LDA+U predicts that CdSnCu2O4 in C2, #5 has a maximum local spin moment of 0.638 μ_B.
PBE+U gives Eu2Hg6Al in C2/m, #12 a maximum local spin moment of 6.760 μ_B.
PBE gives MnP2FeO6 in R3, #146 a maximum local spin moment of 3.909 μ_B.
r²SCAN gives Cd2CoBiO6 in Cmc21, #36 a maximum local spin moment of 2.900 μ_B.
PW91 predicts that TmAu in Pm-3m, #221 (on the lattice of TmHg) has a maximum local spin moment of 1.310 μ_B.
revTPSS predicts that Li3Fe3PdO8 in R-3m has a maximum local spin moment of 4.027 μ_B.
r²SCAN predicts that Mn6AgCu2O12 in P-3, #147 has a maximum local spin moment of 3.620 μ_B.
LDA predicts that Li2MnO2 in P-3m1, #164 (+0.5% uniaxial strain along [0001]) has a maximum local spin moment of 4.286 μ_B.
PBE+U predicts that Gd2Mo4Si3C3 in Cmcm, #63 has a maximum local spin moment of 6.890 μ_B.
r²SCAN gives Cr2OSI2 in Pmm2, #25 (at 2 GPa) a maximum local spin moment of 3.091 μ_B.
PBE gives CuCr2O4 in Fd-3m a maximum local spin moment of 2.243 μ_B. As measured, CuCr2O4 (Fddd) has an ordered moment of 2.61 μB (for Cr, 2 K, neutron powder diffraction).
PBE+U gives Rb3VSi2O7 in Cmcm a maximum local spin moment of 1.890 μ_B.
PBEsol gives BaMnSb2 in I4/mmm, #139 a maximum local spin moment of 3.610 μ_B. When it is measured, the ordered moment is 3.95 μB (for Mn, at 4 K, by neutron diffraction, on a single crystal).
PBEsol+U predicts that Ni2SiO4 in Fd-3m (spins ferromagnetic) has a maximum local spin moment of 1.699 μ_B. Experiment gives Ni2SiO4 (Pnma) an ordered moment of 2.08 μB (for Ni, 2 K, neutron powder diffraction).
PBE predicts that HfVO4 in P-4m2, #115 has a maximum local spin moment of 1.047 μ_B.
PBEsol gives copper cobalt tin selenide in C2, #5 (+2% biaxial strain in the (001) plane) a maximum local spin moment of 2.042 μ_B.
MS2 predicts that NiMn2SnO6 in R3 (-1.5% biaxial strain in the (0001) plane) has a maximum local spin moment of 3.929 μ_B.
PBE gives PdCrO2 in C2/m, #12 (+3% uniaxial strain along [010]) a maximum local spin moment of 2.647 μ_B, an E(ε) − E(0) of 6.344 meV/atom and an applied uniaxial stress (σ > 0 for tension) of 6.078 GPa. In experiments on unstrained PdCrO2 (delafossite, R-3m), the ordered moment is 2.2 μB (single crystal, for Cr, 2 K, single-crystal neutron diffraction).
PBE+U predicts that BaLuMn4O7 in Cc, #9 has a maximum local spin moment of 4.510 μ_B.
r²SCAN predicts that Ni-diopside (CaNiSi2O6) has a maximum local spin moment of 1.720 μ_B.
HSE06 predicts that YGdCuO4 in Cmcm, #63 (on the lattice of LaGdCuO4) has a maximum local spin moment of 6.876 μ_B.
r²SCAN predicts that Mn3P4O6F6 in I-43m, #217 has a maximum local spin moment of 4.600 μ_B.
optB88-vdW gives siderite (iron carbonate) (remark: not the ground state) a maximum local spin moment of 3.590 μ_B. As measured, FeCO3 (R-3c) has an ordered moment of 5 μB (calcite type, for Fe, neutron diffraction).
r²SCAN predicts that Cs4SrNi3F12 in R-3m has a maximum local spin moment of 1.760 μ_B.
HSE06 gives MgCr2S4 in Fd-3m (at 5 GPa) a maximum local spin moment of 3.096 μ_B.
r²SCAN gives VAlO3 in Pnma, #62 a maximum local spin moment of 1.917 μ_B.
LDA+U predicts that FePb2TaO6 in Fm-3m, #225 (remark: not the ground state) has a maximum local spin moment of 4.197 μ_B. When FePb2TaO6 (alloy, R3m) is measured, the ordered moment is 3.08 μB (for Fe, 10 K, neutron powder diffraction).
WC predicts that Rh3O4 in Fd-3m has a maximum local spin moment of 1.204 μ_B.
r²SCAN predicts that SrMn3Sn4O12 in Im-3, #204 has a maximum local spin moment of 4.540 μ_B.
r²SCAN predicts that Ca4ZrMn3O12 in Amm2, #38 has a maximum local spin moment of 2.760 μ_B.
PBEsol predicts that Dy2Hf2O7 in Fd-3m (+0.5% uniaxial strain along [110]) has a maximum local spin moment of 4.819 μ_B and an applied uniaxial stress (σ > 0 for tension) of 1.291 GPa.
PBE+U predicts that K3Co2O4 in Cmcm, #63 has a maximum local spin moment of 1.710 μ_B.